Calculated properties

We ran PBE on a thin (11-20)-oriented layer of Al4C2Si (thickness ≈ 7 Å, indices referred to the ordered cell) and found that its ionization potential is 4.15 eV.
When the (11-20) facet of cesium platinum carbide Cs2PtC2 (space group P-3m1, trigonal) (t_film = 5.6 Å) is calculated with HSE06@PBE, the computed band gap is 1.30 eV.
When a neutral Mo vacancy in TiNb2MoN4 (space group Pmm2) (32-atom cell, from the pure elements) is calculated with PBEsol, the defect formation energy is 0.92 eV.
When Bi substituting for Te (site 4 of 4) in Cd3HgTe4 (space group R3m) (1 in 16) is calculated with AM05 (remark: doubtful: the moment doesn't fit the electron count, so bands are partly filled on this k-mesh), the net spin moment of the cell is 0.554 μB and the largest spin moment on one atom is 0.189 μB.
When a free-standing 2D crystal of PbS2Se2Sn3 is calculated with rSCAN (remark: doubtful), the ionization potential is 4.62 eV.
Measurements on bulk YNbO4 (monoclinic fergusonite, C2/c) find a band gap of 4.55 eV (powder, UV-vis diffuse reflectance). We ran PBE0@PBE on the (001) facet of yttrium niobium oxide YNbO4 (space group P21, monoclinic) (t_film = 15.8 Å) and found that its computed band gap is 4.51 eV.
When the gallium aluminum nitride Ga3AlN4 (space group Pmc21, orthorhombic) is calculated with PBE, the volume is 11.5 Å³ per atom.
When the Al4As3GaSb2(11-20) surface (space group R3m, rhombohedral) (t_film = 8.3 Å) is calculated with PBEsol, the electron affinity is 4.27 eV.
When the mercury zinc selenide HgZnSe2 (space group P63mc, hexagonal) is calculated with PBEsol, the elastic constant C44 is 17.40 GPa, the Poisson's ratio (Hill average) is 0.349, the longitudinal speed of sound in a polycrystal is 3.441 km/s, the transverse speed of sound in a polycrystal is 1.657 km/s and the elastic Debye temperature is 188.4 K.
We ran optB88-vdW on Pb substituting for Sb in GaGe2SbTe5 (space group P3m1) (1 in 4) and found that its density of states within about 0.4 eV of the Fermi level is 0.358 states/eV per atom.
When a neutral Sn interstitial (Sn_i) in C5Si4Sn (space group P3m1, trigonal) (periodic cell with 30 atoms) is calculated with HSEsol, the computed widest gap near the Fermi level is 1.086 eV and the computed gap between filled and empty levels is 1.086 eV.
We ran MS2 on W2Se3Te (space group Pmn21) (remark: doubtful: it includes the strain energy of another functional's geometry) and found that its energy of formation is -0.43 eV per atom.
We ran PBEsol on Hf substituting for Ta (Hf_Ta) in AsSiTa (space group P4/nmm, tetragonal) (1 of 8 replaced) and found that its substitution energy is -0.64 eV.
When the (001) facet of Ag-Cu compound AgCu (space group C2/m, monoclinic) (t_film = 17.2 Å) is calculated with vdW-DF-C09, the work function is 4.40 eV.
When O2Sn (P42/mnm) is measured, the shear modulus is 98 GPa (polycrystal, 293 K), the Young's modulus is 263 GPa (298 K) and the Poisson's ratio is 0.291 (polycrystal, 293 K). When cubic O2Sn (space group Pa-3, cubic) is calculated with rigid-ion Morse (force field), the shear modulus (Hill average) is 129.2 GPa, the Young's modulus (Hill average) is 326.4 GPa, the elastic constant C11 is 417.8 GPa, the elastic constant C12 is 136.1 GPa, the elastic constant C44 is 121.9 GPa and the Poisson's ratio (Hill average) is 0.263.
We ran PBEsol on a thin (001)-oriented layer of titanium silicide TiSi2 (roughly 7 Å in thickness, outermost Si sites occupied by Al) and found that its density of states within about 0.2 eV of the Fermi level is 0.829 states/eV per atom.
When Mg2CdAg3 (space group P-3m1) is calculated with PBE, the volume is 18.8 Å³ per atom.
When the titanium vanadium sulfide TiVS4 (space group P-3m1, trigonal) (at a (0001) biaxial strain of -2.4%) is calculated with PBE+D3(BJ), the density of states within about 0.4 eV of the Fermi level is 0.459 states/eV per atom.
We ran PBEsol on a neutral Sn-site vacancy (V_Sn) in GeO4Sn (space group Pmn21, orthorhombic) (periodic cell with 24 atoms) and found that its mean outward shift of the defect site's first shell of neighbours is 0.036 Å and its largest shift of a host atom is 0.327 Å.
When Si substituting for Al (Si_Al) in Ir-Cu-Al compound IrCuAl2 (space group Pmmm, orthorhombic) (25% Si doping, -3% biaxial strain in the (100) plane) is calculated with PW91, the density of states within about 0.4 eV of the Fermi level is 0.352 states/eV per atom.
When the (0001) facet of Ni-Sn compound Ni3Sn (space group P63/mmc, hexagonal) (t_film = 4.2 Å) is calculated with PBEsol, the density of states within about 0.2 eV of the Fermi level is 1.424 states/eV per atom.
When the B32 NaTl(001) surface (t_film = 7.5 Å) is calculated with PBEsol, the mean distance to the nearest neighbour is 3.264 Å, the distance between the film's outermost nuclei is 6.369 Å and the shortest distance between two atoms is 3.199 Å.
We ran PBEsol on the barium platinum silicide BaPtSi3 (space group I4mm, tetragonal) and found that its density of states within about 0.4 eV of the Fermi level is 0.318 states/eV per atom.
When Cd3SSe2TeZn (space group Pm, monoclinic) is calculated with PET-MAD-S 1.6 (machine-learned potential), the energy of formation is -0.74 eV per atom.
When Nb2SSe3 (space group P3m1, trigonal) is calculated with r2SCAN+D3(BJ), the lattice constant a is 3.428 Å and the lattice constant c is 12.47 Å.
We ran PBEsol on the (110) facet of Ta-V-Ru compound TaVRu2 (space group P4/mmm, tetragonal) (t_film = 8.3 Å) and found that its mean distance to the nearest neighbour is 2.554 Å, its distance between the film's outermost nuclei is 6.341 Å and its shortest distance between two atoms is 2.454 Å.
When AsClGe3S2Sn (space group Pm, monoclinic) is calculated with LDA (remark: doubtful: the cell and its end members may not have kept one structure), the energy of mixing from Sn4AsS2Cl and Ge4AsS2Cl in the Pm structure is 34.13 meV/atom.
We ran LDA on the cubic NSc(001) surface (t_film = 11.2 Å) (remark: doubtful: it includes the strain energy of another functional's geometry) and found that its surface energy is 1.52 J/m².
We ran PBE on the (10-11) facet of Mn-Cu compound Mn4Cu (space group R-3m, rhombohedral) (t_film = 4.2 Å) (remark: doubtful) and found that its density of states within about 0.2 eV of the Fermi level is 1.362 states/eV per atom.
When AlN (P63mc) is measured, the band gap is 6.2 eV (2H, direct). When wurtzite AlN (space group P63mc, hexagonal) is calculated with HSE06, the computed band gap is 5.38 eV.
When the scandium tantalum niobium oxide Sc2TaNbO8 (space group C2, monoclinic) is calculated with LDA, the volume is 10.5 Å³ per atom.
In experiments on Nb2O5 (phase not stated), the electron affinity is 4.33 eV. When the (010) surface of Nb2O5 (space group Pmmn) (12.9 Å film) is calculated with PBEsol, the electron affinity is 4.63 eV.